Computed values

crystal	symmetry	case	method	remark	result	lab value
BeV2O4	P21/c	(12-1) surface	r²SCAN+U	may be polar	surface energy σ 1.77 J/m^2	-
cassiterite (SnO2)	-	-	G₀W₀@r²SCAN (with r²SCAN's spin-orbit coupling added)	-	theoretical direct bandgap Eg,dir (G0W0 with SOC) 3.41 eV; smallest vertical gap minus band gap by single-shot GW including spin-orbit effects 0.00 eV	-
Al3FeAc4O12	Im-3m, cubic	-	r²SCAN	-	net magnetic moment μ 0.00 Bohr magnetons per atom	-
Ra3Ge2Si2Se	Pnma, orthorhombic	-	r²SCAN+rVV10	-	D_calc 5.90 g/cm^3; formation energy ΔEcp relative to the most competing phases 33 meV per atom; cohesive energy Ec 4.08 eV per atom	-
BeBa2SiO2N2	Cmc2_1, orthorhombic	-	G₀W₀@r²SCAN	-	quasi-particle gap from single-shot GW 4.42 eV	-
Al2Ag6Fe	I4/mmm, tetragonal	-	r²SCAN	-	net magnetic moment μ 0.00 Bohr magnetons per atom	-
Al3Ti2Sc	Cmmm, orthorhombic	(151) face	GGA-PBEsol	-	surface energy σ 1.74 J/m^2	-
Cs7AsTe2	Cm, monoclinic	-	HSE	-	theoretical Eg 0.97 eV	-
Bi2SeS2	P2_1/m, monoclinic	-	r²SCAN+D4	-	B0 26 GPa	-
Mg2BaCl6	P-31m, trigonal	-	HSE	-	theoretical Eg 6.85 eV	-
Fe6Ba4O12Se	I-43m, cubic	-	r²SCAN+U+rVV10	-	average volume per atom 20.8 Å³ per atom	-
ScNiPd4Pt8	P-1	-	r²SCAN	-	net magnetic moment μ 0.20 Bohr magnetons per atom	-
LiN3O4·2H2O	C2/c, monoclinic	-	r²SCAN+rVV10	-	average volume per atom 9.2 Å³ per atom	-
Ir4MnRe3	Pmma, orthorhombic	-	r²SCAN	-	average volume per atom 14.2 Å³ per atom	-
GdNaGe28Se6S24	P-1, triclinic	-	r²SCAN	-	D_calc 4.02 g/cm^3; formation energy ΔEcp relative to the most competing phases 116 meV per atom; cohesive energy Ec 3.62 eV per atom	-
BiSn2Ca	Cmcm, orthorhombic	(021) face	r²SCAN+rVV10	-	E_vac − EF 4.08 eV	-
LuPtP	P-6m2	(11-22) surface	r²SCAN	-	surface energy σ 1.29 J/m^2	-
AlKTe2	I4/mcm, tetragonal	-	HSE	-	theoretical minimum direct energy gap 2.59 eV; theoretical energy gap including spin-orbit interaction 2.33 eV; D_calc 4.06 g/cm^3; formation energy ΔEcp relative to the most competing phases 11 meV per atom	-
AlNiCu2S4	Pc, monoclinic	-	HSE	-	theoretical Eg 0.13 eV	-
IrTi20Sc6N27	Fm-3m, cubic	-	r²SCAN	-	D_calc 5.60 g/cm^3; formation energy ΔEcp relative to the most competing phases 69 meV per atom; cohesive energy Ec 6.58 eV per atom; DOS at the Fermi level 0.37 per eV per atom	-
Ta4Cu2O11	C2/c, monoclinic	-	HSE	-	net magnetic moment μ 0.00 Bohr magnetons per atom	-
CuGeO3	P42/nmc	-	r²SCAN+U+rVV10	-	average volume per atom 11.2 Å³ per atom	CuGeO3 (Pmma): volume = 11.95 Å³/atom (diffraction)
WBSe3	P-3m1, trigonal	-	rev-vdW-DF2	-	E_form -0.39 eV per atom	-
TiRaN2	P4/nmm, tetragonal	-	HSE	-	theoretical Eg 1.50 eV	-